{"formula": "V3Re4Si", "sg": "#47", "xc": "HSE", "density of states within about 0.2 eV of the Fermi level [states/eV per atom]": 0.305}
{"formula": "ordered Ba0.5Sr0.5AgTeF", "sg": "#99", "xc": "GW (G₀W₀@PBEsol)", "calculated smallest direct gap [eV]": 2.299}
{"formula": "Sr2CuWO6", "sg": "#87", "xc": "GGA-PBEsol", "volume [Å³/atom]": 12.3, "measured": "volume 12.32 Å³/atom (diffraction)"}
{"formula": "Zr4HfWN6", "sg": "#12", "xc": "GGA-PBEsol", "bulk modulus [GPa]": 170}
{"formula": "AgInVF6", "sg": "#216", "xc": "PET-OMat-S (machine-learned potential)", "lowest optical phonon at the zone centre (negative if imaginary) [cm⁻¹]": -27.22}
{"formula": "Ru4SiGe", "sg": "Pmc21", "xc": "GGA-PBEsol", "bulk modulus [GPa]": 273}
{"formula": "BaAg2O2", "sg": "#141", "xc": "r²SCAN", "formation energy [eV/atom]": -1.32}
{"formula": "CaZn", "sg": "#221", "xc": "LDA", "remark": "doubtful: it includes the strain energy of another functional's geometry", "formation energy [eV/atom]": -0.21}
{"formula": "SrAg2Al3", "sg": "#191", "xc": "PBEsol+D3(BJ)", "density of states within about 0.2 eV of the Fermi level [states/eV per atom]": 0.263}
{"formula": "AlTe3", "sg": "#63", "xc": "OFR2", "calculated band gap [eV]": 0.00}
{"formula": "LaHfNO2", "sg": "#51", "xc": "GGA-PBEsol", "electron effective mass [m_e]": 0.51}
{"formula": "Ca3Lu3As2PS3", "sg": "#8", "xc": "HSE", "mean distance from the Lu site to its 6 nearest neighbours [Å]": 2.796}
{"formula": "Zr2Ti2Ge3", "sg": "C2/m", "xc": "BLYP", "density of states within about 0.2 eV of the Fermi level [states/eV per atom]": 0.669}
{"formula": "YTaO4", "sg": "#115", "case": "at 2.5 GPa", "xc": "r²SCAN", "remark": "without LO-TO splitting", "highest zone-center phonon [cm-1]": 686, "measured": "YTaO4 (M fergusonite (monoclinic)) at ambient pressure: highest zone-centre phonon 825 cm⁻¹ (Raman-active modes only, Raman spectroscopy)"}
{"formula": "Mn3Sn", "sg": "#225", "case": "-1.5% uniaxial strain along [001]", "xc": "OFR2", "remark": "not the ground state", "volume [Å³/atom]": 14.1, "measured": "unstrained Mn3Sn (P63/mmc): volume 15.77 Å³/atom (diffraction)"}
{"formula": "Ba2SnGeO6", "sg": "P4/mmm", "case": "+2.4% biaxial strain in the (001) plane", "xc": "rigid-ion Morse (force field)", "volume [Å³/atom]": 13.4}